Simulation summary

## pyrochlore Y2Ti2O7 [Fd-3m]
HSE06 hybrid DFT results
heat of formation: -3.5 eV/atom
observed: formation enthalpy -3870 kJ/mol (powder, 298.15 K, oxide melt solution calorimetry)

## L12 ZrAl3 [Pm-3m], (111) surface
r2SCAN meta-GGA results
WF: 4.4 eV
observed: ZrAl3 (phase not stated): work function 3.31 eV (1400 K, approximate)

## Al2GeS [Pna21]
r2SCAN meta-GGA results
modulus of elasticity in shear: 38 GPa
Young's modulus E: 95 GPa

## B2 VFe
r2SCAN meta-GGA results
magnetization M: 0.4 μ_B/atom
observed: net moment 0.41 μB/atom (roughly)

## Na2(O2)Br(101) slab [C2/c, No. 15]
r2SCAN+rVV10 results
ionization energy: 4.6 eV

## Ag5Au4Zn2 [P-1, No. 2]
r2SCAN meta-GGA results
volume per atom: 17 Å3/atom

## Co2P3O10 [P-1]
Boltzmann equation in r2SCAN+U results
remark: without scattering by spins
κ_lat anisotropy (most conductive over least conductive direction) at T = 300 K calculated with r2SCAN+U: 1.69
smallest eigenvalue of the κ_lat tensor (r2SCAN+U, T = 300 K): 0.95 W/(m·K)
r2SCAN+U BTE lattice thermal conductivity κ_lat at 300 K, averaged over x, y and z: 1.25 W/(m·K)

## Sr6CdZr(BO3)6 [R-3]
HSE06 hybrid DFT results
heat of formation: -2.9 eV/atom

## Ga2VO4 [P4_122, No. 91], temperature: 300, grain: 50, mass of: Ga, mass: 27.0
Boltzmann equation in r2SCAN+U, with Ga's mass set to 27 results
remark: without scattering by spins
r2SCAN+U phonon thermal conductivity in the b direction at 300 K from the Boltzmann transport equation with one element's atomic mass changed: 31.74 W/(m·K)
phonon thermal conductivity in the c direction at 300 K from the BTE with r2SCAN+U force constants and an artificial mass for one element: 32.27 W/(m·K)
r2SCAN+U mean phonon thermal conductivity κph from the Boltzmann transport equation for 50 nm grains at 300 K with the mass of one atomic species altered: 10.38 W/(m·K)

## Cu2SiS3 [Cmc21]
AMSET without the carriers' screening of phonons (r2SCAN's bands fitted to HSE06's, with spin-orbit coupling) results
electron mobility at 600 K (AMSET): 45 cm2/V·s
maximum n-type power factor at 600 K (AMSET): 19.0 μW/(cm K²)
AMSET-predicted Seebeck coefficient α at 600 K for 10¹⁹ cm⁻³ electron doping: -414 μV/K
maximum figure of merit zT under electron doping at 600 K using an assumed lattice thermal conductivity: 0.84
AMSET electron mobility along the second-best axis at 600 K: 39 cm2/V·s
electron POP scattering rate at 600 K (undoped crystal): 49.7 per ps

## In3GaSb4 [P-43m]
HSEsol, of the electrons alone, at long wavelengths results
birefringence: 0.000
optical refractive index: 3.764

## BiSc4Te3 [Cmmm, No. 65]
r2SCAN+rVV10 results
volume per atom: 26 Å3/atom